Calculated properties

4H-germanium [P6$_3$/mmc], +1% (0001) biaxial strain
functional: DFT (PBEsol)
unit-cell edge length a: 4.057 Å
c: 13.09 Å
density ρ: 5.168 g/cc
average distance from each atom to its closest neighbor: 2.467 Å
minimum distance from Ge to its nearest neighbors: 2.459 Å
d$_{max}$ from Ge to its first coordination shell: 2.483 Å
experimental value: unstrained Ge (4-layer polytype, P63/mmc): a = 3.99, c = 13.107 Å (powder X-ray diffraction refinement); unstrained Ge (diamond cubic, Fd-3m): density = 5.36 g/cm³

ScTaB2 [Pmn21], +0.75% biaxial strain in the (010) plane
functional: DFT (PBEsol)
unit-cell edge length a: 3.159 Å
unit cell dimension b: 6.406 Å
c: 4.738 Å
density ρ: 8.574 g/cc
average distance from each atom to its closest neighbor: 2.148 Å
minimum distance from Ta to its nearest neighbors: 2.382 Å

SrCaSTe [R3m], -2% uniaxial strain along [0001]
functional: DFT (PBE)
unit-cell edge length a: 4.410 Å
c: 21.28 Å
density ρ: 3.993 g/cc
average distance from each atom to its closest neighbor: 3.032 Å
minimum distance from S to its nearest neighbors: 2.971 Å
d$_{max}$ from S to its first coordination shell: 3.045 Å

ordered Si$_{0.5}$Ge$_{0.5}$ [Cm]
functional: r2SCAN meta-GGA
unit-cell edge length a: 13.01 Å
unit cell dimension b: 3.924 Å
c: 5.550 Å
density ρ: 3.914 g/cc
average distance from each atom to its closest neighbor: 2.381 Å
lattice angle β of the conventional cell: 115.2 deg

ordered Ge$_{0.5}$Si$_{4.5}$C [Cm], +1.5% (010) biaxial strain
functional: r2SCAN meta-GGA
unit-cell edge length a: 18.97 Å
unit cell dimension b: 3.562 Å
c: 6.380 Å
density ρ: 2.853 g/cc
average distance from each atom to its closest neighbor: 2.096 Å
minimum distance from C to its nearest neighbors: 1.942 Å

Sc$_3$Co$_2$Ge$_3$ [Cmcm], -2% (001) biaxial strain
functional: r2SCAN meta-GGA
unit-cell edge length a: 3.929 Å
unit cell dimension b: 9.653 Å
c: 13.45 Å
density ρ: 6.125 g/cc
average distance from each atom to its closest neighbor: 2.490 Å
minimum distance from Ge to its nearest neighbors: 2.286 Å
experimental value: Sc3Co2Ge3 (Cmcm): a = 4.078, b = 9.93, c = 13.243 Å (diffraction, on the paper's own axes)

NiAs-type nickel bismuthide, -1.6% (11$\bar{2}$0) biaxial strain
functional: DFT (PBEsol)
unit-cell edge length a: 4.075 Å
c: 5.086 Å
density ρ: 11.96 g/cc
average distance from each atom to its closest neighbor: 2.609 Å
minimum distance from Ni to its nearest neighbors: 2.543 Å
d$_{max}$ from Ni to its first coordination shell: 2.701 Å
experimental value: unstrained NiBi (NiAs type, P63/mmc): a = 4.07, c = 5.34 Å (55 at% Ni)

PtPdTe$_2$S$_2$ [Pm], -0.8% (001) biaxial strain
functional: r2SCAN+D3(BJ)
unit-cell edge length a: 4.815 Å
unit cell dimension b: 3.784 Å
c: 6.960 Å
density ρ: 8.133 g/cc
average distance from each atom to its closest neighbor: 2.499 Å
minimum distance from S to its nearest neighbors: 2.430 Å

SnGeSeTe [Pmm2], +0.75% biaxial strain in the (001) plane
functional: DFT (PBEsol)
unit-cell edge length a: 4.184 Å
unit cell dimension b: 5.955 Å
c: 4.429 Å
density ρ: 5.987 g/cc
average distance from each atom to its closest neighbor: 2.830 Å
minimum distance from Te to its nearest neighbors: 2.992 Å

CrVSe$_4$ [Imma], pressurized to 2 GPa
functional: DFT (PBE)
unit-cell edge length a: 6.752 Å
unit cell dimension b: 7.239 Å
c: 9.713 Å
density ρ: 5.859 g/cc
average distance from each atom to its closest neighbor: 2.484 Å
minimum distance from Se to its nearest neighbors: 2.483 Å

ZrFe$_6$Ga$_6$ [Immm]
functional: DFT (PBE)
unit-cell edge length a: 4.987 Å
unit cell dimension b: 8.429 Å
c: 8.574 Å

Sn$_3$S$_2$Se$_4$ [C2/m]
functional: PBE+D3(BJ)
unit-cell edge length a: 13.56 Å
unit cell dimension b: 3.782 Å
c: 8.863 Å
density ρ: 5.538 g/cc
average distance from each atom to its closest neighbor: 2.647 Å
lattice angle β of the conventional cell: 103.7 deg